Calculated properties

When ordered SrZr0.5Hf0.5O3 in No. 99 is calculated with DFT-PBEsol, the formation enthalpy is -3.40 eV per atom.
We ran DFT-PBEsol on ordered Al0.75In0.25 in No. 139 ((001)-plane biaxial strain: -1%) (remark: doubtful: the k-mesh, or the interpolation on it, may be too coarse) and found that its energy relative to the unstrained structure is 0.657 meV per atom and its mean biaxial stress (tension positive) is -0.678 GPa.
We ran DFT-PBEsol on ordered SnSi1.5Ge0.5C2 in No. 8 ((001)-plane biaxial strain: +1%) and found that its calculated electronic band gap is 0.00 eV.
When Cr3Li2O8Se in No. 166 (using the Li2Cr3TeO8 cell parameters) is calculated with DFT-PBEsol, the magnetic moment per atom is 0.57 Bohr magnetons per atom.
We ran DFT-PBEsol on ScAl3O6 in R32 (R32 order with 50% unlike pairs) and found that its formation enthalpy is -3.19 eV per atom.
We ran DFT-PBEsol on ordered YIn0.5Ga0.5O3 in No. 187 ((0001)-plane biaxial strain: +1%) and found that its strain component in the direction normal to (0001) is -1.139 %.
We ran r2SCAN0 on a nanosheet of Br2Mn (biaxially strained in plane by +1%) and found that its electron affinity (EA) is 2.38 eV.
When ordered Ga0.25Al0.75Sb in No. 9 is calculated with DFT-r2SCAN, the direction-averaged hole mass m_h (harmonic mean) is 0.162 m0.
When C11b Ni2Ta (under biaxial strain of +2.25% in the (100) plane, other dimensions fixed) is calculated with DFT-PBE (remark: without LO-TO splitting), the highest-frequency Γ mode without LO–TO splitting is 225 cm⁻¹.
We ran MACE-MPA-0+D3(BJ) (machine-learned potential) on ordered Sn0.5Ge0.5Se2 in No. 113 (remark: without LO-TO splitting) and found that its highest-frequency Γ mode without LO–TO splitting is 187 cm⁻¹.
When CSi in No. 187 is calculated with GFN1-xTB (tight binding), the volume is 9.8 Å³/atom. Experimentally, CSi (R3m) has a volume of 10.36 Å³/atom (diffraction).
When AlN8Sc4Y3 in No. 6 is calculated with PET-OMat-S (machine-learned potential), the formation enthalpy is -1.71 eV per atom.
We ran SevenNet-l3i5 (machine-learned potential) on GeO2 in No. 225 and found that its volume is 9.5 Å³/atom. Experiment gives GeO2 (P42/mnm) a volume of 9.22 Å³/atom (diffraction).
When MoS5Se3Ta3 in No. 8 is calculated with DFT-r2SCAN (remark: doubtful), the near-Fermi-level density of states (DOS, window half-width ≈ 0.4 eV) is 0.516 states/eV per atom.
We ran PET-OMat-S (machine-learned potential) on AsLuSb in No. 5 (uniaxial strain ∥ [010]: -3%) and found that its energy relative to the unstrained structure is 11.07 meV per atom and its uniaxial stress (tension positive) is -5.185 GPa.
We ran DFT-PBE on tetragonal LaNbO4 (at 6 gigapascals) and found that its lowest Γ-point phonon frequency excluding acoustic modes (imaginary reported as negative) is 82.11 cm⁻¹.
When Fe3Mn3Sn2 in No. 99 is calculated with RPBE, the near-Fermi-level density of states (DOS, window half-width ≈ 0.2 eV) is 0.639 states/eV per atom, the spin polarization ratio near the Fermi energy is 12.55 % and the largest single-site spin moment (m_max) is 2.230 μB.
We ran MACE-MPA-0 (machine-learned potential) on a nanosheet of HfSSe5Sn2 (biaxially strained in plane by -0.75%) and found that its energy relative to the unstrained structure is 1.101 meV per atom and its mean in-plane 2D stress (positive = tensile) is -0.564 N/m.
We ran DFT-PBE on CdSe in Fm-3m (remark: doubtful) and found that its near-Fermi-level density of states (DOS, window half-width ≈ 0.2 eV) is 0.174 states/eV per atom.
We ran PET-OMat-S (machine-learned potential) on MoNbN2 in P-6m2 (-0.8% uniaxial strain along [0001]) and found that its volume is 10.4 Å³/atom.
When BBiSc3 in No. 221 is calculated with DFT-PBEsol (remark: without LO-TO splitting), the highest-frequency Γ mode without LO–TO splitting is 517 cm⁻¹.
When AlLaO6PbTi in No. 131 is calculated with SCAN (remark: doubtful: it includes the strain energy of another functional's geometry), the ΔE vs. F-43m order is 13.61 meV per atom.
We ran DFT-HSE06 on ordered In0.75Al0.25As0.75Sb0.25 in No. 25 and found that its calculated electronic band gap is 0.80 eV.
When AlB2-type B2Hf (uniaxial strain ∥ [0001]: +0.8%) is calculated with DFT-PBEsol, the volume is 9.8 Å³/atom. Measurements on unstrained B2Hf (P6/mmm) find a volume of 9.90 Å³/atom (diffraction).
When CoCu in No. 12 (C2/m ordering) is calculated with PET-OMat-S (machine-learned potential), the incompressibility is 167 GPa.
We ran MS2 on SSeSn in No. 186 and found that its density of states at the Fermi level is 0.358 states/eV per atom.
We ran DFT-PBE on HfO4Sr2 in No. 139 (using the Sr2RhO4 cell parameters) and found that its ⟨d_NN⟩ is 2.119 Å and its average distance from the Hf site to its 6 nearest neighbors is 2.010 Å.
We ran PET-OMat-S (machine-learned potential) on Cd2SeTe in P3m1 (+3% biaxial strain in the (0001) plane) and found that its energy relative to the unstrained structure is 12.09 meV per atom and its mean biaxial stress (tension positive) is 1.904 GPa.
We ran DFT-PBEsol on BaCrSb2 in I4/mmm (at 1.5 GPa) and found that its dilatation ΔV/V is -3.079 %.
We ran DFT-PBEsol on AlAsGa2Sb2 in No. 119 and found that its volume is 21.3 Å³/atom.
When Al2AsP in R3m (+1.5% biaxial strain in the (11-20) plane, other dimensions held) is calculated with SevenNet-0+D3(BJ) (machine-learned potential), the energy relative to the unstrained structure is 5.690 meV per atom and the mean biaxial stress (tension positive) is 2.758 GPa.
We ran DFT-PBEsol on AgCuCoSn in F-43m and found that its lattice parameter along the a axis is 6.170 Å, its mass density is 9.869 g cm⁻³, its ⟨d_NN⟩ is 2.672 Å, its shortest Ag nearest-neighbour distance is 2.672 Å and its largest Ag–ligand distance in the first coordination shell is 2.672 Å.